Computed values

HSE06@PBE gives Al1 Ga5 P6 [R3] a computed bandgap energy of 2.25 eV.
PBE0@PBE gives MgSn4S3Se2 [Cm] a computed bandgap energy of 1.01 eV.
LDA predicts that TiTaSi4 [P21/m] has a computed bandgap energy of 0.00 eV.
PBE predicts that titanium monosilicide [Cmmm] (at 2.5 GPa) has a computed bandgap energy of 0.00 eV. In the lab, TiSi (Pnma) at ambient pressure shows a band gap of 0 eV (metallic, no gap).
r2SCAN gives S10 Ta3 V1 [Amm2] a computed bandgap energy of 0.60 eV.
PBEsol gives Pb5SSe2Te2 [R3m] (+2.4% biaxial strain in the (0001) plane) a computed bandgap energy of 0.20 eV.
PBEsol predicts that PdCdSb3 [I4mm] has a computed bandgap energy of 0.00 eV.
vdW-DF-C09 gives Si4 Ti1 W1 [Amm2] (+1% uniaxial strain along [100]) a computed bandgap energy of 0.00 eV.
SCAN gives 2H-WS2 [P63/mmc] a computed bandgap energy of 1.14 eV. In experiments on WS2 (P63/mmc), the band gap is 1.49 eV (scanning tunnelling spectroscopy).
HSE03 predicts that Ga1 In3 Se2 Te2 [P3m1] (-4.5% uniaxial strain along [1-100], other dimensions held) has a computed bandgap energy of 0.99 eV.
PBE0 predicts that Al1 As2 In2 Sb1 [P3m1] has a computed bandgap energy of 0.00 eV.
r2SCAN gives Cu6 Pt1 [R-3m] a computed bandgap energy of 0.00 eV.